Simulation summary

disodium chromate [R3̄, #148], +0.5% biaxial strain parallel to (0001) / hybrid DFT (HSE06) / computed band-gap energy: 4.4 eV
W₂Mo₃Ni [Pmmm, #47] / PET-OMat-S (machine-learned potential) / volume: 15 Å^3/atom
Magnéli phase V₈O₁₅, +2.25% axial strain in the [010] direction / DFT (r2SCAN) / cell length a: 5.398 Å / unit cell dimension b: 7.148 Å / c: 13.07 Å / density: 4.671 g cm⁻³ / average nearest-neighbor distance ⟨d_NN⟩: 1.857 Å / shortest V–neighbor distance in the first coordination shell: 1.730 Å [experiment: V8O15 (P-1): a = 5.431, b = 7.015, c = 13.147 Å (single crystal, single-crystal X-ray diffraction, on the paper's own axes)]
Ba2SiTeSe3 [P21/m] / DFT (PBEsol) / volume: 31 Å^3/atom
Hf₃S [P6₃22, #182] / DFT (PBEsol) / c33: 175.4 GPa / c44: 52.45 GPa / Hill-averaged Poisson ratio: 0.346 / longitudinal wave speed c_L in a polycrystal: 4.089 km s⁻¹ / polycrystalline shear wave velocity: 1.982 km s⁻¹ / Debye temperature derived from elastic moduli: 243.7 K
Ba₂LaSbO₆ [Fm3̄m, #225], same cell size and shape as Ba₂TbSbO₆ / DFT (PBEsol) / computed band-gap energy: 4.5 eV
BaAlGeH [P3m1, #156], +0.5% axial strain in the [0001] direction / DFT (PBEsol) / computed band-gap energy: 0.7 eV
Sn₅Se₂I₆ [C2/m, #12], same cell size and shape as Pb₅Se₂I₆ / r2SCAN+rVV10 / directional harmonic mean hole mass ⟨1/m_h*⟩⁻¹: 0.885 m_0
LaPt₃Ge [P4mm, #99] / hybrid DFT (HSE06) / near-Fermi-level density of states (DOS, window half-width ≈ 0.2 eV): 0.512 states/eV per atom / Hill-averaged shear modulus G_H: 57.17 GPa / modulus of elasticity (Hill average): 150.6 GPa / c11: 205.4 GPa / c12: 89.69 GPa / c13: 108.5 GPa
BaAg₂SiO₃Se [Cmm2, #35], +1% biaxial strain parallel to (100) / hybrid DFT (HSE06) / effective mass of electrons: 0.36 m_0
Y₂H₂BrI₃ [P6̄m2, #187], 15% unlike-species pairs, P3m1 ordering / HSE06+D3 / computed band-gap energy: 3.8 eV
TiMn₂Ga [P4/mmm, #123] / DFT (PBEsol) (remark: doubtful) / density: 7.487 g cm⁻³ / average nearest-neighbor distance ⟨d_NN⟩: 2.546 Å / cell length a: 4.007 Å / c: 3.143 Å / Ga-site bond length averaged over the 8 nearest neighbours: 2.546 Å
Sr₂RuRhO₆ [R3̄, #148] / CHGNet 0.3.0 (machine-learned potential) / Hill-averaged shear modulus G_H: 38.92 GPa / modulus of elasticity (Hill average): 107.2 GPa / c11: 204.9 GPa / c12: 133.6 GPa / c13: 112.1 GPa / c33: 192.9 GPa
LiYbAg₂Sb₂ [P3̄m1, #164], +1.5% biaxial strain parallel to (0001) / DFT (r2SCAN) / strain along the (0001) plane normal: -1.291 %
InGa₄N₂As₃ [R3m, #160], +2.4% axial strain along [112̄0] at fixed cross-section / N12 / strain-induced change in total energy: 2.357 meV per atom / stress along the uniaxial loading direction (positive for tension): 2.003 GPa
SrSnS₃ [Cmcm, #63] / DFT (PBEsol) / Hill-averaged shear modulus G_H: 29.36 GPa / modulus of elasticity (Hill average): 76.05 GPa / Hill-averaged Poisson ratio: 0.295 / longitudinal wave speed c_L in a polycrystal: 4.751 km s⁻¹ / polycrystalline shear wave velocity: 2.561 km s⁻¹
Ag3Cu2NiSn2 [R3m], at 8 GPa / DFT (r2SCAN) / relative change in volume ΔV/V_0: -6.070 %
Ru2BiO6 [P-31m], +3% biaxial strain in the (0001) plane, other dimensions held / DFT (PBEsol) (remark: doubtful: the average over energy may be far from the value at the Fermi level itself, and can even change the other way) / near-Fermi-level density of states (DOS, window half-width ≈ 0.2 eV): 0.765 states/eV per atom
C₆F₈O₄ [P1̄, #2], -1.5% axial strain in the [100] direction / B3PW91 / computed band-gap energy: 4.7 eV
BeZnSe₂ [Pmc2₁, #26] / hybrid DFT (HSE06) / cell length a: 3.803 Å / unit cell dimension b: 6.658 Å / c: 6.293 Å / density: 4.843 g cm⁻³ / average nearest-neighbor distance ⟨d_NN⟩: 2.290 Å
IrCo₂RuSi₄ [Pmmm, #47] / DFT (r2SCAN) / volume: 12 Å^3/atom
MnCu₂B₄ [Immm, #71] / DFT (LDA) / computed band-gap energy: 0.0 eV
half-Heusler ErNiSb [F-43m], +1% biaxial strain in the (110) plane / MACE-MPA-0 (machine-learned potential) / volume: 21 Å^3/atom [experiment: unstrained ErNiSb (F-43m): volume = 20.55 Å³/atom (diffraction)]
Sr2CuNi3P4 [P-4m2] / PET-OMat-S (machine-learned potential) (remark: without LO-TO splitting) / highest Γ-point phonon frequency: 322 1/cm
LiTaO3 [Pm-3m] / hybrid DFT (HSE06) / computed band-gap energy: 3.8 eV [experiment: LiTaO3 (R3c): band gap = 4.8 eV]
CaMg₂Au₂ [I4/mmm, #139], same cell size and shape as BaMg₂Au₂ / DFT (r2SCAN) / near-Fermi-level density of states (DOS, window half-width ≈ 0.2 eV): 0.414 states/eV per atom
CaSnCl₆ [R3̄, #148], same cell size and shape as CaTiCl₆ / DFT (PBEsol) / bulk modulus B: 30 GPa
Pb₂AlNbO₆ [Fm3̄m, #225] / WC / effective mass of electrons: 0.55 m_0
SiC₂N₄ [Pn3̄m, #224], (001) plane strained biaxially by +3%, remaining dimensions unchanged / hybrid DFT (HSE06) / computed minimum direct band gap: 5.546 eV / strain-induced change in total energy: 24.76 meV per atom / mean biaxial stress (tension positive): 6.220 GPa
MnAu₆Ag₂ [C2/m, #12], (100) plane strained biaxially by +2.4%, remaining dimensions unchanged / hybrid DFT (HSE06) / total magnetic moment per atom: 0.5 μ_B/atom
Hf₃S₅Se [Cm, #8] / rev-vdW-DF2 / directional harmonic mean hole mass ⟨1/m_h*⟩⁻¹: 0.317 m_0
ordered NbS₀.₅Se₀.₅Te [P3m1, #156], 8% unlike-species pairs, P3m1 ordering / r2SCAN+D3(BJ) / volume: 24 Å^3/atom